Computed values

Experiment gives EuF2 (Fm-3m) a formation enthalpy of -1188 kJ/mol, or -4.104 eV/atom. At the DFT (PBEsol) level, cubic EuF<sub>2</sub> (Fm-3m, cubic) shows a formation energy of -3.78 eV/atom.

Experimentally, Nb (Im-3m) has a = 3.301 Å (bcc, 298 K). At the rVV10 level, bcc Nb shows a lattice constant a of 3.337 Å.

At the B3LYP level, nine-layer rhombohedral BaRuO<sub>3</sub> shows a calculated least direct gap of 1.34 eV.

At the r2SCANh level, ZrS3 (P21/m) (remark: the highest of several in any direction) shows a LO phonon at Γ of 554 cm⁻¹.

At the vdW-DF2 level, TiAu2 (I4/mmm) (remark: in its own antiferromagnetic order) shows a net magnetic moment of 0.00 μB/atom.

At the r2SCAN meta-GGA level, trigonal Mn<sub>2</sub>ZnAs<sub>2</sub> (P-3m1, trigonal) shows a formation energy of -0.31 eV/atom.

According to revPBE, monoclinic Bi<sub>2</sub>Mo<sub>3</sub>O<sub>12</sub> (P2<sub>1</sub>/c, monoclinic) (remark: of the electrons alone, at long wavelengths) has a refractive index of 1.83 and a birefringence of 0.103.

As measured, LuPO4 (I41/amd) has a volume of 11.44 Å³/atom (298 K, diffraction). According to revPBE+D3, zircon-type LuPO4 (I41/amd) has a volume of 11.6 Å³/atom.

At the r2SCAN meta-GGA level, cubic double perovskite Ba<sub>2</sub>YTaO<sub>6</sub> shows an electronic permittivity of 4.25.

At the r2SCAN0 level, NaVSi<sub>2</sub>O<sub>6</sub> pyroxene shows a calculated band gap of 4.76 eV.

When CsSmGeSe4 (P212121) is measured, a = 6.707, b = 7.067, c = 18.334 Å (298 K, diffraction, on the paper's own axes). At the rev-vdW-DF2 level, orthorhombic CsSmGeSe<sub>4</sub> (P2<sub>1</sub>2<sub>1</sub>2<sub>1</sub>, orthorhombic) shows a lattice constant a of 6.721 Å, a lattice constant b of 7.091 Å and a lattice constant c of 18.300 Å.

When Ba3P3O10Cl (Pca21) is measured, a = 14.277, b = 5.597, c = 14.159 Å (293 K, diffraction, on the paper's own axes). At the DFT (PBE) level, orthorhombic Ba<sub>3</sub>P<sub>3</sub>O<sub>10</sub>Cl (Pca2<sub>1</sub>, orthorhombic) shows a lattice constant a of 14.467 Å, a lattice constant b of 5.661 Å and a lattice constant c of 14.388 Å.

Measurements on NaMnF3 (Pnma) find a = 5.747, b = 8.004, c = 5.548 Å (diffraction, on the paper's own axes). According to vdW-DF3-opt2, NaMnF3 (Pnma) has a lattice constant a of 5.754 Å, a lattice constant b of 7.972 Å and a lattice constant c of 5.504 Å.

According to r2SCAN+rVV10, spinel ZnCr2S4 (Fd-3m) has an isotropic shear modulus of 46.9 GPa, an isotropic Young's modulus of 122 GPa, an isotropic Poisson's ratio of 0.297, an elastic constant C11 of 147 GPa, an elastic constant C12 of 75.8 GPa and an elastic constant C13 of 75.8 GPa.

When GaAsO4 (P3121) is measured, the volume is 13.61 Å³/atom (173 K, diffraction). According to RPBE, alpha-quartz-type GaAsO4 (P3121) has a volume of 15.4 Å³/atom.

As measured, MnF2 (P42/mnm) has a highest zone-centre phonon of 476 cm⁻¹ (polarized Raman scattering at room temperature). According to SCAN, rutile MnF<sub>2</sub> (remark: without LO-TO splitting) has a highest zone-center phonon frequency of 478 cm-1.

At the optB88-vdW level, monoclinic BiVO<sub>2</sub>(SeO<sub>3</sub>)<sub>2</sub> (P2<sub>1</sub>/c, monoclinic) shows a lattice constant a of 6.820 Å, a lattice constant b of 7.185 Å, a lattice constant c of 27.276 Å and a cell angle β of 90.38 degrees.

In the lab, UAl3 (Pm-3m) shows a = 4.254 Å (ordered Cu3Au type). According to DFT-LDA, AuCu3-type UAl<sub>3</sub> has a lattice constant a of 4.184 Å.

As measured, NaF (Fm-3m) has a shear modulus of 31.16 GPa (NaCl structure, polycrystal, 298 K, Voigt-Reuss-Hill average of single-crystal constants, from single-crystal elastic constants), a Young's modulus of 77 GPa (cubic, polycrystal, 293 K), a Poisson's ratio of 0.236 (isotropic average of measured elastic constants), a C11 of 97 GPa (295 K) and a C12 of 24.59 GPa (300 K). According to DFT-LDA, rock-salt NaF has an isotropic shear modulus of 37.6 GPa, an isotropic Young's modulus of 93.6 GPa, an isotropic Poisson's ratio of 0.246, an elastic constant C11 of 134 GPa, an elastic constant C12 of 25.0 GPa and an elastic constant C13 of 25.0 GPa.

Experimentally, RbH2PO4 (I-42d) has a = 7.607, c = 7.299 Å (paraelectric tetragonal, 298 K, neutron diffraction). At the revPBE+D3 level, tetragonal RbH<sub>2</sub>PO<sub>4</sub> shows a lattice constant a of 7.580 Å and a lattice constant c of 7.362 Å.

Experiment gives Ti3AlC2 (P63/mmc) a longitudinal speed of sound of 8880 m/s (312 MAX phase), a transverse speed of sound of 5.44 km/s (polycrystal, ultrasonic pulse-echo) and a Debye temperature of 758 K (polycrystal, from elastic constants, ultrasonic pulse-echo). According to MS2, α-Ti<sub>3</sub>AlC<sub>2</sub> has a longitudinal speed of sound of 9.12 km/s, a transverse speed of sound of 5.72 km/s and a Debye temperature of 805 K.

Experimentally, Ge3N4 (Fd-3m) has a = 8.213 Å (γ, spinel). At the LAK level, gamma-Ge3N4 (Fd-3m) shows a lattice constant a of 8.288 Å.

Measurements on SbI3 (R-3) find a band gap of 2.3 eV. At the DD-RSH-CAM with spin-orbit coupling level, rhombohedral SbI<sub>3</sub> (R-3, rhombohedral) (structure relaxed with r2SCAN+rVV10) shows a calculated band gap of 2.51 eV.

According to HSE06+D3, chalcopyrite CuInS<sub>2</sub> (I-42d, tetragonal) (remark: the highest polar mode's) has a TO phonon at Γ of 342 cm⁻¹.

As measured, Na2ZnSn2S6 (Fdd2) has a band gap of 2.71 eV (orthorhombic). According to QSGW with the vertex, orthorhombic Na<sub>2</sub>ZnSn<sub>2</sub>S<sub>6</sub> (Fdd2, orthorhombic) (structure relaxed with r2SCAN+rVV10) has a calculated least direct gap of 3.72 eV.

Experiment gives Hf3Si2 (P4/mbm) a = 6.988, c = 3.675 Å (X-ray diffraction). At the rVV10 level, tetragonal Hf<sub>3</sub>Si<sub>2</sub> (P4/mbm, tetragonal) shows a lattice constant a of 7.056 Å and a lattice constant c of 3.670 Å.

When HgCr2Se4 (Fd-3m) is measured, a = 10.753 Å (spinel, 298 K). At the HSE06 hybrid DFT level, HgCr2Se4 (Fd-3m) shows a lattice constant a of 10.823 Å.

Experimentally, BaWO4 (I41/a) has a formation enthalpy of -1703 kJ/mol (298 K). At the DFT (PBEsol) level, scheelite-type BaWO4 (I41/a) shows a formation energy of -2.70 eV/atom.

When CdSnAs2 (I-42d) is measured, the band gap is 0.26 eV (chalcopyrite, 0 K). According to PBEsol with ACBN0's U's, chalcopyrite CdSnAs<sub>2</sub> (HSE06-optimized structure) has a calculated band gap of 0.08 eV.

When NaNO2 (Imm2) is measured, a = 3.642, b = 5.375, c = 5.653 Å (diffraction, on the paper's own axes). At the rVV10 level, orthorhombic NaNO<sub>2</sub> (Imm2, orthorhombic) shows a lattice constant a of 3.492 Å, a lattice constant b of 5.412 Å and a lattice constant c of 5.516 Å.

In experiments on CaGeO3 (triclinic, P-1), the formation enthalpy is -1285.3 kJ/mol (298 K). According to r2SCAN meta-GGA, CaGeO<sub>3</sub> perovskite (Pnma, orthorhombic) has a formation energy of -2.47 eV/atom.

In experiments on LaCuOSe (P4/nmm), a = 4.067, c = 8.797 Å (powder, X-ray diffraction). According to RPBE, tetragonal LaCuOSe (P4/nmm, tetragonal) has a lattice constant a of 4.115 Å and a lattice constant c of 8.999 Å.